Computed values

We ran hybrid DFT (HSE06) on HfNb3Se6 (R-3) and found that its calculated VBM–CBM gap is 1.07 eV. When rhombohedral Ti₂AlC (R-3m) ((11-20) in-plane biaxial strain of -1.5%, no out-of-plane cell relaxation) is calculated with DFT (r2SCAN) (remark: without LO-TO splitting), the ω_max(Γ) is 677 cm⁻¹. We ran DFT (PBEsol) on hexagonal LaTiSi₃ (P6₃/mmc) and found that its volume per atom is 18.7 Å3/atom. We ran DFT (PBEsol) on trigonal InAl₂NAs₂ (P3m1) (-1.5% isotropic strain within the (0001) plane) (remark: without LO-TO splitting) and found that its ω_max(Γ) is 671 cm⁻¹. When cubic Mg₄Au₄GaSn₃ (P-43m) is calculated with DFT (PBEsol), the volume per atom is 21.5 Å3/atom. When InBPAs (Pmm2) is calculated with r²SCAN+D4, the volume per atom is 18.9 Å3/atom. We ran mBEEF on 2H-ScCuO₂ and found that its volume per atom is 13.1 Å3/atom. In experiments on it, the volume is 12.78 Å³/atom (200 K, diffraction). When rhombohedral Ca₂LaNbO₆ (R3) (-2% isotropic strain within the (0001) plane) is calculated with MACE-MPA-0 (machine-learned potential), the volume per atom is 14.5 Å3/atom. We ran SevenNet-l3i5+D3(BJ) (machine-learned potential) on monoclinic RbAuO₂ (C2/m) and found that its E_form is -0.77 eV/atom. We ran DFT (PBEsol) on trigonal Ta₄Al₂CN (P-3m1) and found that its B_0 is 214 GPa. We ran rVV10 on triclinic Se₅S₃ (P1) (remark: without LO-TO splitting) and found that its ω_max(Γ) is 386 cm⁻¹. We ran DFT (PBEsol) on orthorhombic MoPt₅ (Cmmm) and found that its volume per atom is 15.0 Å3/atom. When orthorhombic Ba₂Mg₂SeS₃ (Pmm2) (+2% uniaxial strain parallel to [001]) is calculated with PET-OMat-S+D3(BJ) (machine-learned potential), the E(ε) − E(0) is 2.630 meV per atom and the stress along the uniaxial loading direction (positive for tension) is 1.615 GPa. We ran hybrid DFT (HSE06) on tetragonal Co₂HfSi₂ (I4/mmm) (-0.75% isotropic strain within the (100) plane) and found that its lowest optical phonon frequency at Γ (imaginary shown as negative) is 143.8 cm⁻¹. We ran SevenNet-l3i5 (machine-learned potential) on monoclinic Zn₇S₄TeSe₂ (Cm) and found that its polycrystalline shear modulus in the Voigt-Reuss-Hill approximation is 23.91 GPa, its VRH-averaged elastic modulus E is 63.59 GPa, its Poisson's ratio (Voigt–Reuss–Hill average) is 0.330, its longitudinal sound velocity v_l (polycrystalline) is 4.519 km/s, its v_t (polycrystal) is 2.278 km/s and its elastic Debye temperature θ_D is 269.7 K. When triclinic Cd₄ZnHgSe₆ (P1) is calculated with MS2 (remark: doubtful: it includes the strain energy of another functional's geometry), the E_form is -0.52 eV/atom. When LiScSn2O6 (R3) is calculated with ωB97X, the volume per atom is 11.6 Å3/atom. We ran DFT-LDA on monoclinic InGaAl₂Sb₂As₂ (Cm) (remark: doubtful: the gap is so narrow that the bands may be inverted) and found that its m_h* (harmonic average over directions) is 0.062 mₑ. When 3R-tungsten(IV) sulfide (-1.6% uniaxial strain parallel to [1-100]) is calculated with HSE06+D3, the volume per atom is 17.8 Å3/atom. Measurements on unstrained WS2 (R3m) find a volume of 17.74 Å³/atom (diffraction). When W3Mo (Fm-3m) is calculated with DFT (PBEsol), the λ is 0.312 and the electronic MFP λ_e (T = 300 K) is 14.92 nm. We ran rMS-RPBEl on cubic TiIrAgCu (F-43m) and found that its volume per atom is 14.6 Å3/atom. We ran hybrid DFT (HSE06) on tetragonal TaNbWMo (P4mm) and found that its D(E) averaged from about 0.2 eV below to about 0.2 eV above E_F is 0.592 states/eV per atom, its average Fermi velocity is 7.372 10⁵ m/s, its polycrystalline shear modulus in the Voigt-Reuss-Hill approximation is 65.30 GPa, its VRH-averaged elastic modulus E is 180.2 GPa, its elastic modulus C11 is 395.4 GPa and its elastic modulus C12 is 178.3 GPa. As measured, TaNbWMo (alloy, Im-3m) has a Young's modulus of 220 GPa (296 K, static compression test). We ran optB88-vdW on orthorhombic tantalum digermanide (Fddd) (remark: without LO-TO splitting) and found that its ω_max(Γ) is 249 cm⁻¹. When AgNi3Al4 (Cmmm) is calculated with r²SCAN-L, the D(E) averaged from about 0.2 eV below to about 0.2 eV above E_F is 0.325 states/eV per atom. We ran r²SCAN0 on orthorhombic ordered Si₀.₅Sn₀.₅ (Pmma) (external pressure of 8 GPa) and found that its calculated VBM–CBM gap is 0.89 eV. When zincblende magnesium selenide (external pressure of 0.5 GPa) is calculated with DFT (r2SCAN), the Poisson's ratio (Voigt–Reuss–Hill average) is 0.348, the longitudinal sound velocity v_l (polycrystalline) is 4.801 km/s, the v_t (polycrystal) is 2.320 km/s and the elastic Debye temperature θ_D is 262.3 K. We ran PET-OMat-S+D3(BJ) (machine-learned potential) on orthorhombic LaLuSe₃ (Pnma) and found that its E_form is -1.97 eV/atom. When NiCu3Al2 (Cmmm) is calculated with SevenNet-0 (machine-learned potential) (remark: without LO-TO splitting), the ω_max(Γ) is 314 cm⁻¹. When cubic RuNi₃Si₈ (Pm-3m) (+1.6% isotropic strain within the (001) plane) is calculated with DFT (r2SCAN), the e-ph resistivity at 300 K (I ∥ ab) is 14.79 μΩ cm, the phonon resistivity ρ_ph parallel to c at T = 300 K is 17.43 μΩ cm, the λ is 0.289 and the electronic MFP λ_e (T = 300 K) is 13.89 nm. When tetragonal Sc₃NiIn₂ (P4/mmm) is calculated with DFT (PBEsol), the D(E) averaged from about 0.2 eV below to about 0.2 eV above E_F is 0.645 states/eV per atom, the spin polarisation of the electronic states near the Fermi level is 7.59 %, the polycrystalline shear modulus in the Voigt-Reuss-Hill approximation is 44.47 GPa, the VRH-averaged elastic modulus E is 113.7 GPa, the elastic modulus C11 is 143.8 GPa and the elastic modulus C12 is 45.23 GPa. When ZnNi2Ga (P4/mmm) is calculated with TM, the calculated VBM–CBM gap is 0.00 eV. When tetragonal Mg₆AgSn (P4/mmm) is calculated with DFT (PBEsol), the lowest optical phonon frequency at Γ (imaginary shown as negative) is 66.98 cm⁻¹, the e-ph resistivity at 300 K (I ∥ ab) is 8.932 μΩ cm, the phonon resistivity ρ_ph parallel to c at T = 300 K is 8.308 μΩ cm, the λ is 0.384 and the electronic MFP λ_e (T = 300 K) is 13.06 nm.